HSE06 gives Li2Ba2NpS5 (C2/m) a calculated least direct gap of 2.73 eV.

HSE06 predicts that TiGaCs2I6 (#71) has a calculated least direct gap of 2.02 eV and a calculated band gap with spin-orbit coupling of 1.92 eV.

HSE06 gives MgBiCsTe3 (#11) a calculated least direct gap of 2.24 eV, a calculated band gap with spin-orbit coupling of 1.21 eV and a calculated least direct gap with spin-orbit coupling of 1.35 eV.

HSE06 gives K2SrSe2O8 (#166) a calculated least direct gap of 6.05 eV and a calculated band gap with spin-orbit coupling of 6.05 eV.

r²SCAN+U predicts that CrEuF6 (#225) has a calculated least direct gap of 0.33 eV.

HSE06 gives Rb2HPO4 (#4) a calculated least direct gap of 6.08 eV and a calculated band gap with spin-orbit coupling of 6.08 eV.

HSE06 predicts that PaPr2Rb2Se6 (#12) (remark: 4f levels left out) has a calculated least direct gap of 2.03 eV.

HSE06 gives ZrMgSe2 (#194) a calculated least direct gap of 1.27 eV and a calculated band gap with spin-orbit coupling of 0.65 eV.

HSE06 predicts that BaZn2F7 (P21/c) has a calculated least direct gap of 0.23 eV.

HSE06 gives C16H16N2O2Pd (#14) a calculated least direct gap of 3.07 eV and a calculated band gap with spin-orbit coupling of 2.99 eV.

HSE06 predicts that UH12C8O6 (#2) has a calculated least direct gap of 4.48 eV, a calculated band gap with spin-orbit coupling of 4.22 eV and a calculated least direct gap with spin-orbit coupling of 4.22 eV.

GW (G0W0@r²SCAN) gives Hg2Mg3Se5 (#119) a calculated least direct gap of 1.71 eV, a quasiparticle weight at valence top of 0.75, a quasiparticle weight at conduction bottom of 0.78, a calculated band gap with spin-orbit coupling of 1.64 eV and a calculated least direct gap with spin-orbit coupling of 1.64 eV.

HSE06 predicts that PdNiF5 (#2) has a calculated least direct gap of 2.89 eV.

HSE06 gives Na5CuO4 (P4/nmm) a calculated least direct gap of 2.08 eV and a calculated band gap with spin-orbit coupling of 2.08 eV.

HSE06 gives Al2Fe3Si3 (#2) a calculated least direct gap of 1.16 eV and a calculated band gap with spin-orbit coupling of 1.00 eV. As measured, it has a band gap of 0.18 eV (polycrystal, Arrhenius plot of resistivity).

HSE06 gives BaBi2CoO10P2 (#14) a calculated least direct gap of 4.12 eV and a calculated band gap with spin-orbit coupling of 3.60 eV.

HSE06 predicts that Mg2VI6 (P-31m) has a calculated least direct gap of 4.02 eV and a calculated band gap with spin-orbit coupling of 3.93 eV.

r2SCAN gives BaNdZn3GaO7 (P63mc) (remark: 4f levels left out) a calculated least direct gap of 2.77 eV.

HSE06 predicts that PuCe2N2Te2 (#12) has a calculated least direct gap of 1.18 eV.

HSE06 gives TlRuV2O8 (C2/m) a calculated least direct gap of 1.95 eV.

HSE06 gives Na2Ti9O19 (C2/m) a calculated least direct gap of 4.20 eV and a calculated band gap with spin-orbit coupling of 3.84 eV.

HSE06 gives PdAgCl6 (#15) a calculated least direct gap of 1.30 eV.

HSE06 predicts that C22H36N2O8S2 (#2) has a calculated least direct gap of 3.97 eV and a calculated band gap with spin-orbit coupling of 3.97 eV.

HSE06 predicts that WCs2OF5 (#107) has a calculated least direct gap of 3.15 eV.

HSE06 gives CeCaH5 (#109) a calculated least direct gap of 1.49 eV.

HSE06 predicts that Rb7NaZn2O6 (P-1) has a calculated least direct gap of 3.08 eV and a calculated band gap with spin-orbit coupling of 3.07 eV.

HSE06 predicts that K2Hf(BO3)2 (R-3m) has a calculated least direct gap of 5.84 eV, a calculated band gap with spin-orbit coupling of 5.83 eV and a calculated least direct gap with spin-orbit coupling of 5.83 eV.

HSE06 predicts that Pb2Li3NaO6 (#12) has a calculated least direct gap of 2.98 eV, a calculated band gap with spin-orbit coupling of 2.86 eV and a calculated least direct gap with spin-orbit coupling of 2.98 eV.

r²SCAN+U predicts that BaCr2Se4O12 (#2) has a calculated least direct gap of 3.26 eV.

HSE06 predicts that KBC4N4 (#88) has a calculated least direct gap of 7.89 eV and a calculated band gap with spin-orbit coupling of 7.85 eV.

HSE06 gives RbPoO2(OH) (P-1) a calculated least direct gap of 4.79 eV, a calculated band gap with spin-orbit coupling of 4.06 eV and a calculated least direct gap with spin-orbit coupling of 4.43 eV.

HSE06 predicts that ZrGeSeS3 (Cmc21) has a calculated least direct gap of 1.34 eV and a calculated band gap with spin-orbit coupling of 1.22 eV.